Simulation summary

ordered Sn0.2Si0.3Ge0.5 in C2, monoclinic by PET-OMat-S (machine-learned potential) → enthalpy of formation 0.05 eV/atom
Nb3W3Zn4 in Amm2, orthorhombic by PET-OMAD-S (machine-learned potential) → enthalpy of formation 0.18 eV/atom
ordered AlSe0.625S0.375 in P3m1, trigonal by PBE+D3(BJ) → enthalpy of formation -0.75 eV/atom
ordered Hf0.75Zr0.25S2 in P-4m2, tetragonal by MACE-MPA-0 (machine-learned potential) → enthalpy of formation -1.30 eV/atom
SnGe4SiN8 in C2/m, monoclinic by PET-OMAD-S (machine-learned potential) → enthalpy of formation -0.22 eV/atom
Tl2Ga2SSe3 in P3m1, trigonal by MACE-MPA-0 (machine-learned potential) (remark: doubtful: it includes the strain energy of another functional's geometry) → enthalpy of formation -0.34 eV/atom
Na6Cr6NiO14 in R-3, rhombohedral by PBE+U → enthalpy of formation -2.10 eV/atom
In3PAsSb in P3m1 by DFT-r2SCAN (remark: doubtful: it includes the strain energy of another functional's geometry) → enthalpy of formation -0.30 eV/atom
MgAl2O4 in I4/mmm, tetragonal by DFT-PBEsol → enthalpy of formation -2.00 eV/atom [experimental value: MgAl2O4 (Fd-3m): formation enthalpy = -2299 kJ/mol, or -3.404 eV/atom (298 K, NIST-JANAF thermochemical tables)]
CeFeCoGe2 in I-4m2, tetragonal by DFT-PBEsol → enthalpy of formation -0.57 eV/atom
IrCuAl in F-43m, cubic by DFT-r2SCAN → enthalpy of formation -0.01 eV/atom
Sr3TiRu2O9 in Cmmm, orthorhombic by SevenNet-0 (machine-learned potential) → enthalpy of formation -2.25 eV/atom
TaCdSe2 in P-6m2, hexagonal by rev-vdW-DF2 → enthalpy of formation -0.60 eV/atom
CsRbGeBrI5 in Imm2, orthorhombic by PET-OMAD-S (machine-learned potential) → enthalpy of formation -0.98 eV/atom
ordered CdSe0.25Te0.75 in Cc, monoclinic by PET-OMat-S (machine-learned potential) → enthalpy of formation -0.49 eV/atom
MgCdZnTe3 in P3m1, trigonal by PBE+D3 → enthalpy of formation -0.54 eV/atom
Bi2O2Te in I4/mmm, tetragonal by MACE-MPA-0 (machine-learned potential) → enthalpy of formation -1.04 eV/atom
MgCd2ZnS4 in P3m1, trigonal by DFT (LDA) (remark: doubtful: it includes the strain energy of another functional's geometry) → enthalpy of formation -0.90 eV/atom
ordered Hf0.25Ti0.75O2 in Imm2, orthorhombic by SevenNet-l3i5 (machine-learned potential) → enthalpy of formation -3.13 eV/atom
B2AsSb in P-4m2, tetragonal by SCAN → enthalpy of formation 0.20 eV/atom
InSbSTe2 in R3m, rhombohedral by r2SCAN+rVV10+SOC → enthalpy of formation -0.26 eV/atom
rock salt LaP by DFT-PBEsol → enthalpy of formation -1.57 eV/atom [experimental value: formation enthalpy = -72.2 kcal/mol, or -1.57 eV/atom (NaCl type)]
ScBiAl2O6 in R3, rhombohedral by MACE-MPA-0 (machine-learned potential) → enthalpy of formation -2.73 eV/atom
Ba2ZrTiO6 in Fm-3m by revPBE (remark: doubtful: it includes the strain energy of another functional's geometry) → enthalpy of formation -3.00 eV/atom